Calculated properties

Compound & Space group & Functional & Average volume per atom [Å³/atom] & observed \\
\hline
Ga6 La2 Y1 & R-3m, rhombohedral & HSE06 & 23.0 & - \\
LaAl2Ge2 & P-3m1 & GGA-PBEsol & 22.1 & volume 22.43 Å³/atom (diffraction) \\
CaLaSe2 & I41/amd & r²SCAN & 27.4 & - \\
In6Te4Se3S & P1 & GGA-PBEsol & 27.1 & - \\
Al2 Bi3 Cd3 Ga1 Te3 & Cm, monoclinic & r²SCAN & 33.6 & - \\
CdI2-type tin diselenide & - & r2SCAN+rVV10 & 26.3 & volume 25.73 Å³/atom (diffraction) \\
Cd2 Ga3 V1 Zn1 & C2/m, monoclinic & GGA-PBEsol & 17.4 & - \\
ordered Sc$_{0.25}$In$_{0.25}$Al$_{0.5}$N & C2/m, monoclinic & r²SCAN & 10.1 & - \\